DFT results

Formula	Symmetry	System	Method	Remark	Result	experimental value
monoclinic ordered Ge$_{0.75}$Si$_{0.25}$	No. 8	-	PBE	-	enthalpy of formation 0.0 eV atom⁻¹	-
trigonal ordered Mg$_{0.125}$Zn$_{0.875}$S$_{0.75}$Se$_{0.25}$	No. 156	(0001) biaxial strain, ε = -1.5%	r2SCAN	-	calculated lowest direct band-gap energy E$_{dir}$ 2.147 eV	-
orthorhombic MgSiN$_{2}$	No. 33	+2% axial strain along [100] at fixed cross-section	PBE	-	avg. NN distance r$_{NN}$ 1.845 Å; shortest N–neighbor distance in the first coordination shell 1.750 Å; distance from nitrogen to the furthest atom in its first coordination sphere 1.788 Å	-
matlockite (PbFCl)	No. 129	(001) biaxial strain, ε = -0.75%	HSE06	-	calculated lowest direct band-gap energy E$_{dir}$ 4.648 eV	unstrained PbFCl (P4/nmm): band gap = 5.2 eV (single crystal, reflection spectroscopy)
monoclinic Nb$_{2}$TaK$_{3}$O$_{9}$	No. 8	(100) biaxial strain, ε = -1%	HSE06@PBE	-	calculated VBM–CBM gap 3.8 eV	-
GaP	R-3m	+0.75% biaxial strain in the (0001) plane	MACE-MPA-0 (machine-learned potential)	-	E$_{strain}$ 1.312 meV per atom; avg. in-plane stress (+ = tension) 1.322 GPa	-
hexagonal Sr$_{3}$BPO$_{3}$	No. 194	cell parameters taken from Ba$_{3}$BPO$_{3}$	PBEsol	-	second-order elastic constant C$_{33}$ 49.56 GPa; second-order elastic constant C$_{44}$ 22.76 GPa; VRH Poisson's ratio 0.189; polycrystalline P-wave velocity 4.342 km/s; polycrystalline transverse sound velocity 2.688 km/s; θ$_{D}$ from the mean sound velocity 316.8 K	-
orthorhombic Al$_{2}$InCo$_{6}$Fe$_{3}$	No. 71	-	MACE-MPA-0 (machine-learned potential)	without LO-TO splitting	highest phonon wavenumber at q = 0 (without LO–TO splitting) 336 cm-1	-
FeCo2Si	Fm-3m	-0.5% biaxial strain in the (001) plane	PW91	-	magnetic moment per atom 1.3 μ_B/atom	unstrained FeCo2Si (Fm-3m): saturation moment per atom = 1.48 μB (1.8 K, SQUID magnetometry)
rutile IrO$_{2}$	-	-2.25% biaxial strain in (001), no Poisson relaxation	LDA	-	N(E) within ~0.2 eV of E$_{F}$ 0.411 states/eV per atom; E$_{strain}$ 23.13 meV per atom; avg. in-plane stress (+ = tension) -17.11 GPa	-
monoclinic ordered In$_{0.5}$Ga$_{0.5}$N	No. 8	-1.5% uniaxial strain parallel to [010]	PBEsol	-	distance from nitrogen to the furthest atom in its first coordination sphere 2.174 Å; average lateral strain 0.405 %	-
Tl6Sb5Bi	P-4m2	-3% uniaxial strain along [100]	r2SCAN	-	volume 38 A^3/atom	-